Calculated properties

tetragonal CaNi8 intermetallic (space group I4/mmm), neutral nickel vacancy (VNi) (next to 1 Ca and 11 Ni), 27-atom cell by r2SCAN meta-GGA -> electronic density of states near the Fermi level (within about 0.4 eV) 1.059 states/eV per atom, near-EF spin polarization -70.38 %, total magnetization of the cell 14.25 μ_B, largest on-site spin moment 0.754 μ_B
tetragonal barium tin germanide (BaSn2Ge) (space group I-42m) by MS-PBEl -> electronic density of states near the Fermi level (within about 0.4 eV) 0.485 states/eV per atom
TaNbAgS4 (space group P3m1) by rVV10 -> heat of formation -0.98 eV per atom
tetragonal calcium aluminum sulfide (CaAl2S4) (space group I422), barium replacing calcium (BaCa), 1 in 4 by evGW@r2SCAN -> calculated maximum bandgap in the neighbourhood of the Fermi energy 5.758 eV, calculated HOMO-LUMO gap 5.758 eV [experiment: undoped CaAl2S4 (Fddd): band gap = 4.63 eV (single crystal, 300 K, optical energy gap)]
monoclinic Ca4Cu2SO5 (space group C2/m) by MACE-MPA-0 (machine-learned potential) (remark: doubtful: the cell and its end members may not have kept one structure) -> ΔH_mix relative to Ca2CuO3 (Immm) and Ca2CuS3 (Immm) 48.72 meV/atom
Sr4HgSn2 (space group R-3m), Bi substituting for Sn, 1 in 8 by r2SCAN meta-GGA -> calculated HOMO-LUMO gap 0.000 eV
monoclinic potassium vanadium bromide (K2VBr6) (space group C2/m), (001) surface plane, 11.8 Å film by HISS (remark: doubtful: this k-mesh is coarse for a metal) -> E_vac − E_CBM 4.90 eV
orthorhombic nickel platinum aluminum silicide (Ni2Pt2Al3Si5) (space group Fmm2) by MACE-MPA-0 (machine-learned potential) -> volume per atom 15.2 Å³ per atom
tetragonal U2SbN2 (space group I4/mmm) by PBEsol+SOC -> electronic density of states near the Fermi level (within about 0.4 eV) 1.478 states/eV per atom, largest on-site spin moment 1.182 μ_B, magnitude of the largest atomic orbital magnetic moment 1.369 μ_B
PdAg3 (space group P63/mmc), (10-11) surface, 10.1 Å film by DFT (PBEsol) -> calculated VBM–CBM gap 0.00 eV
cubic V3Mo intermetallic (space group Fm-3m), (110) surface plane, 6.4 Å film by HSE06 hybrid DFT -> E_vac − EF 4.90 eV
titanium silicide (TiSi), (010) thin film, about 8 Å thick, with Ta for the outermost Ti by r2SCAN+rVV10 -> E_vac − EF 3.94 eV
orthorhombic magnesium cadmium copper oxide (MgCdCu2O4) (space group Cmmm) by DFT (PBEsol) -> electronic density of states near the Fermi level (within about 0.4 eV) 0.390 states/eV per atom, largest normal-mode wavenumber at the simulation cell's Brillouin-zone center 553.5 cm⁻¹
trigonal cadmium zinc telluride (CdZn5Te6) (space group P3m1) by r2SCAN+D3(BJ)-ATM -> calculated maximum bandgap in the neighbourhood of the Fermi energy 1.450 eV, calculated HOMO-LUMO gap 1.450 eV
trigonal Fe3Co2PtNi6 intermetallic (space group P3m1) by DFT (PBEsol) -> heat of formation 0.04 eV per atom
VTeSe4 (space group P-1) by r2SCAN+D3(BJ) -> lattice parameter a 6.239 Å, b-axis length 7.051 Å, c 7.208 Å, ρ_calc 5.603 g/cm^3, nearest-neighbor distance averaged over all atoms 2.492 Å, mean layer spacing 5.509 Å
half-Heusler VRuSb (space group F-43m) by DFT (PBEsol) -> volume per atom 17.8 Å³ per atom
rhombohedral Y2Rh3Cu intermetallic (space group R-3m), nickel replacing copper (NiCu), 1 in 4 by r2SCAN meta-GGA -> electronic density of states near the Fermi level (within about 0.4 eV) 0.704 states/eV per atom
HfNiSi (space group R-3m) by DFT (PBEsol) -> heat of formation -0.61 eV per atom
tetragonal lanthanum palladium aluminum silicide (LaPd2Al4Si) (space group P4/nmm), gold replacing palladium (AuPd) (5-fold site), 1 in 8 by DFT (PBEsol) -> electronic density of states near the Fermi level (within about 0.4 eV) 0.351 states/eV per atom
hexagonal calcium antimonide (CaSb) (space group P63/mmc), neutral calcium-on-antimony antisite defect (CaSb), 32-atom cell, Sb-rich by DFT (PBEsol) (remark: doubtful) -> formation energy E_f 2.57 eV
RbIBr2 (space group C2/m) by PBEsol+D3(BJ) (remark: doubtful) -> hole conductivity effective mass (directional harmonic mean) 1.316 m_e
Sc2O2ClBr (space group Pmm2), sheet, 2 layers by DFT-LDA -> calculated direct band gap 3.131 eV
tetragonal IrAl5 intermetallic (space group I4/mcm), neutral interstitial aluminum (Al_i), 24-atom cell, Ir-rich by PET-MAD-S 1.6 (machine-learned potential) -> formation energy E_f 2.46 eV